How well do first-principles methods describe monoclinic Cu2SiS3?

Density: calculated: PBE 3.89 g/cm³; r2SCAN 3.99 g/cm³; r2SCANh 3.98 g/cm³; PBEsol 4.042 g/cm³; HSE06 3.9 g/cm³; HSEsol 4.04 g/cm³; r2SCAN+rVV10 4.04 g/cm³ | experiment: 3.63 g/cm³ (low-temperature)
Band gap: calculated: PBE 1.05 eV; PBEsol+D3(BJ) 1.22 eV; ωB97X 7.50 eV; r2SCAN-L 1.39 eV; LDA (VWN) 1.16 eV; an optimally tuned hybrid with spin-orbit coupling 2.64 eV; r2SCAN 1.61 eV; PBE0 3.23 eV; GW (G₀W₀@r2SCAN) 1.92 eV; PBEsol 1.20 eV; HSE06 2.51 eV; mBJ 1.75 eV; LDA 1.18 eV; B3LYP 2.82 eV | experiment: 2.56 eV (powder)
Lattice thermal conductivity at 300 K: calculated: Boltzmann equation in the hybrid HSE06, by the Boltzmann equation in HSE06 2.77 W/(m K); Boltzmann equation in r2SCAN+rVV10 4.97 W/(m K); Boltzmann equation in the hybrid HSE06 2.77 W/(m K); r2SCAN 4.5 W/(m K); Boltzmann equation in r2SCAN 4.54 W/(m K) | experiment: 1.2 W/(m K) (thermal conductivity, low-temperature allotrope, polycrystal, 298 K)